Computed values

At the MS-PBEl level, Y3Rh2Pt (P4/mmm) (on the lattice of Sc3Rh2Pt) shows a calculated electronic band gap of 0.00 eV.
At the PBEsol level, NaLiInSbS4 (P2/m) shows a directionally averaged hole effective mass (harmonic mean) of 0.562 m₀.
According to HSE06, Na2IrF6 (P-31m) (+1% biaxial strain in the (0001) plane) has a magnetization M of 0.11 Bohr magnetons per atom.
According to r2SCAN, CrB-type YSi (+0.75% shear strain between [001] and [010]) has an average nearest-neighbor distance of 2.723 angstrom, a shortest Y–neighbor distance in the first coordination shell of 2.954 angstrom and a first-shell Y bond distance (max.) of 3.131 angstrom.
According to r2SCAN, Fe5Ir4 (I4/mmm) (+3.6% shear strain between [110] and [001]) (remark: not the ground state) has a density of states within about 0.2 eV of the Fermi energy of 0.908 states/eV per atom, a spin polarisation near the Fermi level of -4.87 % and a maximum local spin moment of 2.834 μB.
At the PBEsol level, NiSnPd3Al (P-6m2) shows a formation energy per atom of -0.52 eV/atom.
At the PBEsol level, SrPt2Zn3 (Cmcm) shows a density of states within about 0.4 eV of the Fermi energy of 0.391 states/eV per atom and an energy relative to the P6/mmm phase of -2.34 meV atom⁻¹.
According to BLYP, Au2AgSb (P4/mmm) has a formation energy per atom of 0.07 eV/atom.
At the r2SCAN level, γ''-NbNi3 (I4/mmm) (+1.5% biaxial strain in the (001) plane, other dimensions held) shows a density of states within about 0.2 eV of the Fermi energy of 0.411 states/eV per atom, an average Fermi velocity of 4.112 10⁵ m/s, a strain energy of 7.774 meV atom⁻¹ and a mean biaxial stress (tension positive) of 7.100 GPa.
At the HSE06 level, NaK3ZrSe2S2 (Cmm2) shows an onset of the high-absorption region (α ≥ 10/μm) of 3.990 eV, a R(589 nm) of 6.943 %, a real part of the complex refractive index at 589 nm of 1.716, an imaginary part of the refractive index at 589 nm of 0.000, a real part of the complex refractive index at 193 nm of 1.423 and an imaginary part of the refractive index at 193 nm of 0.948.
At the HSE06+D3 level, C14H4S12 (P21) (-2.4% uniaxial strain along [100]) shows a first-shell S bond distance (max.) of 1.752 angstrom.
According to HSE06, Nb3In (P4/mmm) (remark: doubtful) has an average Fermi velocity of 3.686 10⁵ m/s.
According to r2SCAN, Rh3Ni2 (R-3m) has a formation energy per atom of 0.06 eV/atom.
According to PBEsol+D3(BJ), Sr4PBiS (I4mm) (at 2 GPa) has a calculated electronic band gap of 0.52 eV.
At the PBEsol level, CdSe (P42/mnm) (+4.5% biaxial strain in the (100) plane, other dimensions held) shows a mean biaxial stress (tension positive) of 4.160 GPa.
According to RPA@r2SCAN, beta-MoGe2 (I4/mmm) has a formation energy per atom of -0.15 eV/atom.
According to PET-OMat-S (machine-learned potential), ordered Mg0.25Zn0.75S0.25Se0.75 (P3m1) has a Hill-averaged shear modulus GH of 23.37 GPa, a Hill-averaged Young's modulus of 61.34 GPa, an elastic stiffness constant C11 of 87.10 GPa, an elastic stiffness constant C12 of 40.56 GPa, an elastic stiffness constant C13 of 32.65 GPa and an elastic stiffness constant C33 of 105.8 GPa.
At the HSE06+D3 level, ordered As2Te1.5S1.5 (Cm) (+2.4% biaxial strain in the (001) plane) shows a calculated electronic band gap of 1.07 eV.
According to evGW0@r2SCAN, MgSnN2 (Cm) has a calculated lowest direct bandgap of 1.840 eV. Experiment gives MgSnN2 (alloy, Fm-3m) a band gap of 2.3 eV.
At the r2SCAN level, Ni3Ag2In (C2) shows a density of states within about 0.2 eV of the Fermi energy of 0.792 states/eV per atom.
According to BEEF-vdW, Sc2MnCuSi4 (Amm2) (-2.4% biaxial strain in the (001) plane) has a density of states within about 0.2 eV of the Fermi energy of 0.569 states/eV per atom, a strain energy of 17.20 meV atom⁻¹ and a mean biaxial stress (tension positive) of -7.817 GPa.
At the WC level, Fe3Co2Ni (P-3m1) shows a magnetization M of 2.06 Bohr magnetons per atom.
At the HSE06 level, Pt2NiRu3 (R3m) shows a formation energy per atom of 0.66 eV/atom.
At the PBEsol+DMFT level, Ru2Pt (P-3m1) (at 20 GPa) shows a calculated electronic band gap of 0.00 eV.